Benchmark for Cu2MgSiS4 (Pmn21)

Band gap
- calculated, PBEsol-1/2, on the r2SCAN structure: 3.05 eV
- calculated, BLYP: 1.41 eV
- calculated, DFT-PBEsol: 1.73 eV
- calculated, vdW-DF3-opt2: 1.68 eV
- calculated, DFT (LDA): 1.67 eV
- calculated, DFT-r2SCAN: 2.22 eV
- calculated, mBEEF: 2.43 eV
- calculated, DFT-PBE: 1.62 eV
- calculated, DFT-HSE06: 3.07 eV
- calculated, r2SCAN+D4: 2.28 eV
- calculated, GLLB-SC, on the r2SCAN structure: 3.83 eV
- calculated, PBE0: 3.69 eV
- calculated, mBJ: 2.46 eV
- calculated, TM: 1.96 eV
- expt.: 3.2 eV (powder, UV/Vis/NIR diffuse reflectance)

Density
- calculated, HSEsol: 3.47 g/cm³
- calculated, DFT-r2SCAN: 3.43 g/cm³
- calculated, r2SCAN+rVV10: 3.46 g/cm³
- calculated, r2SCAN+U: 3.39 g/cm³
- calculated, DFT-PBE: 3.35 g/cm³
- calculated, r2SCANh: 3.42 g/cm³
- calculated, HSE06+D3: 3.52 g/cm³
- calculated, DFT-HSE06: 3.37 g/cm³
- expt.: 3.392 g/cm³ (orthorhombic, from X-ray cell)

Volume
- calculated, SCAN+rVV10: 18.31 Å³/atom
- calculated, OFR2: 18.37 Å³/atom
- calculated, DFT-HSE06: 18.98 Å³/atom
- calculated, DFT (LDA): 17.86 Å³/atom
- calculated, DFT-r2SCAN: 18.63 Å³/atom
- calculated, revTPSS: 18.68 Å³/atom
- calculated, DFT-PBEsol: 18.31 Å³/atom
- calculated, PET-MAD-S 1.6 (machine-learned potential): 18.65 Å³/atom
- calculated, r2SCAN+U: 18.82 Å³/atom
- calculated, optB86b-vdW: 18.75 Å³/atom
- calculated, r2SCAN+D3: 18.32 Å³/atom
- calculated, DFT-PBE: 19.06 Å³/atom
- calculated, RPBE: 19.73 Å³/atom
- calculated, optB88-vdW: 19.04 Å³/atom
- expt.: 18.83 Å³/atom (293 K, diffraction)